Computed values

[r2SCAN+rVV10] MoTlOCl4 (C2), biaxially strained by +1.5% in the (100) plane (remark: without LO-TO splitting): ω_max(Γ) = 902 1/cm
[r²SCAN] Ba2TlIO6 (R3), at the lattice parameters of Sr2TlIO6: min. optical phonon freq. at Γ (imag. as negative) = -79.33 1/cm, average ε_∞ = 4.500, n_avg (long-wavelength limit, mean over directions) = 2.121
[r²SCAN] Ca2RhN2 (I4/mmm): ρ_0λ along c = 11.91 10⁻¹⁶ Ω m²
[PBEsol] Co4Ni (I4/m): N(E) within ~0.4 eV of E_F = 1.113 states/eV per atom, spin polarization near E_F = -59.19 %, shear modulus (VRH average) = 116.6 GPa, E_Hill = 301.0 GPa, elastic constant C11 = 367.5 GPa, elastic constant C12 = 160.5 GPa
[RS-DDH] CdIn2SnO6 (R3), +3% uniaxial deformation along [1-100], cell otherwise fixed: theoretical smallest direct gap = 2.843 eV
[Stillinger-Weber (force field)] Cd2Hg2ZnS5 (R3m): elastic constant C44 = 28.91 GPa, ν (Hill average) = 0.301, aggregate compressional wave velocity V_P = 4.424 km s⁻¹, S-wave velocity of the polycrystalline material = 2.360 km s⁻¹, Debye temperature Θ_D from the average sound velocity = 272.7 K
[r²SCAN] RbCuO2 (Cmcm): crystal density = 3.869 g/cm³, average nearest-neighbor distance = 2.065 Å, lattice parameter a = 4.839 Å, cell parameter along the b axis = 11.88 Å, c-axis lattice parameter = 5.406 Å, ⟨d⟩ from the Rb site to its 6 NNs = 2.907 Å [experiment: a = 4.78, b = 12.02, c = 5.43 Å (diffraction, on the paper's own axes)]
[MACE-MPA-0 (machine-learned potential)] BaSrMgAs2 (Cmc2_1), under 1 GPa pressure: volume per atom = 29.9 A^3/atom